First-principles data

Formula; Symmetry; System; Method; Remark; Computed smallest valence-to-conduction band gap at the same k-point [eV]; experimental value
CaCl₄CsRb; I4mm, tetragonal; under biaxial strain of +1.2% in the (001) plane; MS2; -; 5.712; -
Al₂PSb; P-4m2, tetragonal; (110) biaxial strain, ε_∥ = +2%, ε_⊥ = 0; GLLB-SC; -; 1.365; -
CsAlTe2; C2/c; -; HSE; -; 3.091; -
As₄Ga₅Sb; R3m, rhombohedral; P = 1.5 GPa; PBE0; -; 1.195; -
epsilon-FeSi; -; under biaxial strain of +2% in the (001) plane; DFT-LDA; doubtful: the gap is so narrow that the bands may be crossed or inverted; 0.125; unstrained FeSi (cubic FeSi (B20), P213): smallest direct gap = 0.07 eV (single crystal, 7 K, spectroscopic ellipsometry)
CaO₃Sr₂; P-3m1, trigonal; under biaxial strain of +0.5% in the (0001) plane; GW (G0W0 from HSE06); -; 5.954; -
Cl₆Rb₂Se; Fm-3m, cubic; -; HSE; -; 3.474; -
BiNaTe₂; R-3m, rhombohedral; -; HSE; -; 1.911; -